hexagonal LaNbInC (space group P6₃mc) was studied in PBE, where its density equals 7.407 g/cm³, its mean distance to the nearest neighbour equals 2.530 Å, its lattice constant a equals 3.345 Å, its lattice constant c equals 16.59 Å and its mean distance from the La site to its 3 nearest neighbours equals 2.637 Å. trigonal ZrS₂ (space group P3̄m1) (biaxial ε∥ = -1.5%, (0001) plane) was studied in LDA, where its mean electron effective mass equals 0.46 m_e. orthorhombic NaBiS₂ (space group Fdd2) was studied in PBE (remark: doubtful: it includes the strain energy of another functional's geometry), where its formation energy equals -0.8 eV/atom. Within CHGNet 0.3.0 (machine-learned potential), orthorhombic SrMgF₄ (space group Cmc2₁) (biaxial ε∥ = +1%, (001) plane) is found to have an energy relative to the unstrained cell of 0.638 meV/atom and a mean in-plane stress, positive in tension of 0.711 GPa. Within GLLB-SC, 2H-MoTe2 (space group P63/mmc) (-0.75% biaxial strain in the (0001) plane) is found to have a hole mass (harmonic mean over directions) of 0.732 m_e. Cd2SSe (space group R3m) (-2% biaxial strain in the (0001) plane) was studied in Stillinger-Weber (force field), where its volume equals 25 Å³/atom. CsCl-type TiAu was studied in r2SCAN, where its density of states within about 0.2 eV of the Fermi level equals 0.771 states/eV per atom, its mean Fermi velocity equals 3.681 10⁵ m/s, its spin polarisation near the Fermi level equals 19.28 %, its shear modulus (Hill average) equals 23.56 GPa, its Young's modulus (Hill average) equals 67.10 GPa and its elastic constant C11 equals 148.2 GPa. Within PBE, W2Co3Ag (space group R-3m) is found to have a formation energy of 0.4 eV/atom. monoclinic Na₃In₂Cl₅ (space group C2/m) was studied in PET-OMat-S (machine-learned potential), where its formation energy equals -1.5 eV/atom. Within PET-OMat-S (machine-learned potential), tetragonal Fe₂Co₃Ni₃ (space group P4mm) (remark: without LO-TO splitting) is found to have a highest zone-center phonon frequency of 278 cm-1. Within PBE, orthorhombic AgCuO (space group Cmme) (uniaxial strain ε = +2% along [001]) is found to have a volume of 16 Å³/atom. Within PBEsol, tetragonal LiLaW₂O₈ (space group I4̄) (biaxial ε∥ = -2%, (001) plane) is found to have a volume of 13 Å³/atom. In the lab, Na2SO4 (Fddd) shows a volume of 12.67 Å³/atom (diffraction). Within r2SCAN, thenardite (Na₂SO₄) is found to have a volume of 12 Å³/atom. tetragonal ThOs₂Ge₂ (space group I4/mmm) was studied in PBEsol, where its density of states within about 0.2 eV of the Fermi level equals 0.557 states/eV per atom, its shear modulus (Hill average) equals 79.20 GPa, its Young's modulus (Hill average) equals 207.6 GPa, its elastic constant C11 equals 266.1 GPa, its elastic constant C12 equals 134.3 GPa and its elastic constant C13 equals 141.0 GPa. Measurements on ZnGeAs2 (I-42d) find a volume of 22.40 Å³/atom (diffraction). Within PET-MAD-S 1.6 (machine-learned potential), rhombohedral ZnGeAs₂ (space group R3m) is found to have a volume of 23 Å³/atom. A 2D sheet of In₂Ga₂S₃Te was studied in PBEsol, where its electron affinity equals 4.1 eV. In experiments on Mg (P63/mmc), the bulk modulus is 35.4 GPa (300 K). Within vdW-DF2, hcp Mg (space group P6₃/mmc) is found to have a bulk modulus of 35 GPa. trigonal W₂S₃Te (space group P3m1) was studied in LDA, where its theoretical smallest direct gap equals 1.094 eV. tetragonal GeS₂ (space group P4₂/nmc) (biaxial ε∥ = -1.5%, (001) plane) was studied in GW (G0W0 from PBE), where its theoretical smallest direct gap equals 2.540 eV. monoclinic MgMnOSe (space group Pm) (keeping the MgMnOS lattice) was studied in PBEsol, where its largest spin moment on one atom equals 4.506 μB. orthorhombic ZrNbSi₂ (space group Pmmm) was studied in PET-OMAD-S (machine-learned potential), where its formation energy equals -0.5 eV/atom. trigonal Mg₄S₃Te (space group P3m1) was studied in r2SCAN, where its volume equals 25 Å³/atom. Within MACE-MPA-0 (machine-learned potential), rhombohedral MgCo₄O₅ (space group R3m) (remark: without LO-TO splitting) is found to have a highest zone-center phonon frequency of 501 cm-1. Within PBEsol, tetragonal Ti₄CN (space group I4̄m2) is found to have a density of states within about 0.2 eV of the Fermi level of 0.524 states/eV per atom. Within TPSS, rhombohedral CoRu₃ (space group R3̄m) (remark: doubtful) is found to have a theoretical band gap of 0.0 eV. Within PBE, orthorhombic HfZrSi₂ (space group Pmc2₁) (biaxial ε∥ = +0.8%, (010) plane) is found to have a longest distance from Hf to its first shell of neighbours of 2.921 Å and a strain normal to the (010) plane of -0.415 %. Within PET-OMat-S (machine-learned potential), monoclinic Cr₃FeAs₄ (space group P2/m) is found to have a bulk modulus of 98 GPa. Within GFN1-xTB (tight binding), zincblende SiGe (space group F4̄3m) is found to have a shear modulus (Hill average) of 39.03 GPa, a Young's modulus (Hill average) of 100.0 GPa, an energy relative to the P3m1 structure of 1.26 meV/atom, a Poisson's ratio (Hill average) of 0.281 and a Vickers hardness (empirical estimate) of 5.894 GPa. tetragonal MoWO₆ (space group P4mm) (biaxial ε∥ = -1.6%, (001) plane) was studied in PBE (remark: doubtful), where its energy relative to the unstrained cell equals 8.462 meV/atom. orthorhombic SnGeO₄ (space group Cmmm) (uniaxial strain ε = +1.5% along [100]) was studied in rigid-ion Morse (force field), where its energy relative to the unstrained cell equals 2.715 meV/atom and its uniaxial stress, positive in tension equals 5.396 GPa. orthorhombic V₂WMoS₈ (space group Pmm2) was studied in r2SCAN (remark: doubtful), where its density of states within about 0.4 eV of the Fermi level equals 0.432 states/eV per atom. monoclinic Nb₃V₃S₈ (space group Pm) (biaxial ε∥ = +2.4%, (100) plane) was studied in PBEsol, where its lattice constant a equals 9.184 Å, its lattice constant b equals 3.354 Å, its lattice constant c equals 9.502 Å, its density equals 4.552 g/cm³, its mean distance to the nearest neighbour equals 2.388 Å and its shortest distance from S to its first shell of neighbours equals 2.339 Å.